Crystal	Symmetry	Case	Method	max. atomic spin moment m<sub>s</sub> [μ_B]	experimental value
spinel cadmium chromium sulfide	-	-	HSE06	2.877	ordered moment 3 μB (normal cubic spinel, single crystal, for Cr, 2 K, SQUID magnetometry)
VW<sub>2</sub>S<sub>3</sub>Se<sub>3</sub>	-	freestanding sheet	r2SCAN	0.702	-
tetragonal Rb<sub>2</sub>NiO<sub>2</sub>	I4/mmm	-	PBE	1.134	-
trigonal Mn<sub>2</sub>Fe<sub>2</sub>Nb<sub>2</sub>O<sub>9</sub>	P-3c1	-	r2SCAN	4.490	-
CrN	I4/mmm	-	r²SCAN+rVV10	2.292	CrN (orthorhombic antiferromagnetic, Pnma): ordered moment 2.36 μB (for Cr, neutron diffraction)
Li8VO6	R-3	+2.25% biaxial strain in the (0001) plane, other dimensions held	PW91	0.946	-
monoclinic TiCu<sub>3</sub>O<sub>4</sub>	P2/m	under 4.5 GPa pressure	LAK	0.655	-
tetragonal Sb<sub>2</sub>Sr<sub>2</sub>ZnFe<sub>2</sub>O<sub>8</sub>	I4/mmm	-	r²SCAN+rVV10	2.860	-